DFT results

DFT (LDA) predicts that planar-constrained hexagonal h-GaN with 8.33% of the cations replaced by Y (on a wurtzite-phase (0001) template at -2% epitaxial strain, single quasirandom Ga₄₄Y₄N₄₈ supercell) (remark: not checked against measurements) has a lattice constant a of 3.142 Å and a lattice constant c of 5.544 Å.
DFT (r2SCAN) predicts that polar orthorhombic (Pca21) Hf0.5Zr0.5O2 ((101) film at -2% biaxial strain, one quasi-random Hf16Zr16O64 cell) (remark: not checked against measurements) has a lattice constant a of 5.264 Å, a lattice constant b of 4.950 Å and a lattice constant c of 5.073 Å.
DFT (r2SCAN) gives sodium- and gallium-codoped wurtzite ZnO, with 16.7% and 16.7% of cation sites occupied, respectively (relaxed lattice parameters and positions (zero stress), one Zn₃₂Na₈Ga₈O₄₈ SQS, no configurational averaging) (remark: not checked against measurements) a lattice constant a of 3.285 Å and a lattice constant c of 5.242 Å.
DFT (LDA) predicts that cubic zinc-blende Al₀.₆₇Sc₀.₃₃N with 16.7% of the cations substituted by Lu (relaxed lattice parameters and positions (zero stress), one Al₂₄Sc₁₆Lu₈N₄₈ SQS, no configurational averaging) (remark: not checked against measurements) has a lattice constant a of 4.608 Å.
DFT (r2SCAN) predicts that orthorhombic tungsten cobalt boride (W₂CoB₂) (space group Immm) has a lattice constant a of 3.1673 Å, a lattice constant b of 4.5396 Å and a lattice constant c of 7.0655 Å. In experiments on W2CoB2 (Immm), a = 3.177 Å (quoted experimental cell, on the paper's own axes).
r2SCAN+rVV10 gives wurtzite Al₀.₆₇Sc₀.₃₃N with 4.17% Gd on the cation sublattice (relaxed lattice parameters and positions (zero stress), one Al₃₀Sc₁₆Gd₂N₄₈ SQS, no configurational averaging) (remark: not checked against measurements) a lattice constant a of 3.296 Å and a lattice constant c of 5.011 Å.
DFT (LDA) gives TiO₂ (anatase, 8 f.u. cell, 3 Zr in place of Ti) (one SQS supercell relaxed to zero stress, P2 symmetry, parent anatase axes, a ≤ b) (remark: not checked against measurements) a lattice constant a of 3.822 Å, a lattice constant b of 3.822 Å, a lattice constant c of 9.954 Å, a volume per formula unit of 36.35 Å³ and a largest deviation of a cell angle from 90° of 0.2 degrees.
DFT-PBEsol predicts that polar o-HfO₂ with 3.12% of the cations replaced by Ca and 1.56% of the O sites left vacant as compensation ((111) epitaxial film, +3% biaxial strain, alloy modeled by one Hf₃₁CaO₆₃ SQS) (remark: not checked against measurements) has a lattice constant a of 5.299 Å, a lattice constant b of 5.086 Å and a lattice constant c of 5.105 Å.
DFT (LDA) gives wurtzite GaN with 33.3% La on the cation sublattice ((0001) epitaxial film, +2% biaxial strain, alloy modeled by one Ga₃₂La₁₆N₄₈ SQS) (remark: not checked against measurements) a lattice constant a of 3.462 Å and a lattice constant c of 5.353 Å.
DFT (r2SCAN) gives Ga/Ta co-substituted Pca2₁ HfO₂ (Ga on 12.5% of cation sites, Ta on 12.5% of cation sites) (relaxed lattice parameters and positions (zero stress), one Hf₂₄Ga₄Ta₄O₆₄ SQS, no configurational averaging) (remark: not checked against measurements; the polar phase is strongly distorted) a lattice constant a of 5.339 Å, a lattice constant b of 4.975 Å and a lattice constant c of 5.036 Å.
DFT-PBEsol predicts that polar o-ZrO₂ with 6.25% of the cations replaced by In and 1.56% of the O sites left vacant as compensation ((001) epitaxial film, 0% biaxial strain, alloy modeled by one Zr₃₀In₂O₆₃ SQS) (remark: not checked against measurements) has a lattice constant a of 5.257 Å, a lattice constant b of 5.060 Å and a lattice constant c of 5.089 Å.
r2SCAN+rVV10 predicts that Ca/O co-substituted wurtzite Al₀.₆₇Sc₀.₃₃N (8.33% of cation sites Ca, 8.33% of anion sites O) (relaxed lattice parameters and positions (zero stress), one Al₂₈Sc₁₆Ca₄N₄₄O₄ SQS, no configurational averaging) (remark: not checked against measurements) has a lattice constant a of 3.314 Å and a lattice constant c of 5.026 Å.
DFT (r2SCAN) gives hexagonal Cu-Sn compound Cu₃Sn (space group P6₃/mmc) a lattice constant a of 5.5167 Å and a lattice constant c of 4.2626 Å.
DFT (r2SCAN) gives tetragonal Ni₂B (dinickel boride) (space group I4/mcm) a lattice constant a of 4.927 Å and a lattice constant c of 4.212 Å. Experiment gives it a = 4.99 Å.
DFT (r2SCAN) predicts that magnesium- and niobium-codoped wurtzite GaN, with 4.17% and 2.08% of cation sites occupied, respectively (relaxed lattice parameters and positions (zero stress), one Ga₄₅Mg₂NbN₄₈ SQS, no configurational averaging) (remark: not checked against measurements) has a lattice constant a of 3.198 Å and a lattice constant c of 5.194 Å.
RPBE gives NiAl (space group Pm-3m) a lattice constant a of 2.916 Å. Experimentally, NiAl (Pm-3m) has a = 2.882 Å (B2).
r2SCAN+rVV10 gives perovskite SrTiO₃ with 1 Ti replaced by Zr in a supercell of 4 formula units (P1 phase, (110) film, biaxial strain of 0%, a ≤ b in pseudocubic notation) (remark: not checked against measurements; for one orientation of the dopants) a lattice constant a of 3.947 Å, a lattice constant b of 3.952 Å, a lattice constant c of 3.953 Å, a volume per formula unit of 61.65 Å³, a mean bond angle at the anions that join octahedra of 166.6 degrees and a largest deviation of a cell angle from 90° of 0.1 degrees.
r2SCAN+rVV10 predicts that planar-constrained hexagonal h-Al₀.₈₃Sc₀.₁₇N with 16.7% of the cations replaced by Y (relaxed lattice parameters and positions (zero stress), one Al₃₂Sc₈Y₈N₄₈ SQS, no configurational averaging) (remark: not checked against measurements) has a lattice constant a of 3.472 Å and a lattice constant c of 4.420 Å.
DFT (LDA) gives Ce-alloyed polar Pca2₁ Hf₀.₅Zr₀.₅O₂ with Ce on 6.25% of cation sites ((111) epitaxial film, +2% biaxial strain, alloy modeled by one Hf₁₅Zr₁₅Ce₂O₆₄ SQS) (remark: not checked against measurements) a lattice constant a of 5.256 Å, a lattice constant b of 5.071 Å and a lattice constant c of 5.077 Å.
DFT-PBEsol predicts that cubic RuAl (ruthenium aluminide) (space group Pm-3m) (hydrostatic stress fixed at σh = 2 GPa, tensile) has a lattice constant a of 2.986 Å. Experiment gives RuAl (Pm-3m) at ambient pressure a = 2.992 Å (quoted from Fleischer et al.).
r2SCAN+rVV10 predicts that layered hexagonal (held flat) GaN with Be on 2.08% of the cation sites and O on 2.08% of the anion sites (stress-free, one quasi-random Ga47BeN47O cell) (remark: not checked against measurements) has a lattice constant a of 3.289 Å and a lattice constant c of 4.726 Å.
DFT (LDA) predicts that polar o-ZrO₂ with 9.38% of the cations replaced by Zn and 4.69% of the O sites left vacant as compensation (relaxed lattice parameters and positions (zero stress), one Zr₂₉Zn₃O₆₁ SQS, no configurational averaging) (remark: not checked against measurements) has a lattice constant a of 5.186 Å, a lattice constant b of 5.003 Å and a lattice constant c of 5.058 Å.
DFT-PBEsol predicts that a (001)-oriented TiO₂/SnO₂ superlattice in the rutile structure (1 and 1 cation planes in turn, stress-free, space group Cmm2, the ideal rutile cell's axes a ≤ b) (remark: not checked against measurements) has a lattice constant a of 4.696 Å, a lattice constant b of 4.696 Å, a lattice constant c of 3.077 Å, a volume per formula unit of 33.93 Å³ and a largest deviation of a cell angle from 90° of 0.5 degrees.
DFT (r2SCAN) predicts that layered hexagonal AlN constrained to remain unbuckled with Sc/(total cations) = 16.7% and the dopants filling entire cation rows along the c direction (fully relaxed Al₄₀Sc₈N₄₈ supercell) has a lattice constant a of 3.354 Å and a lattice constant c of 4.250 Å.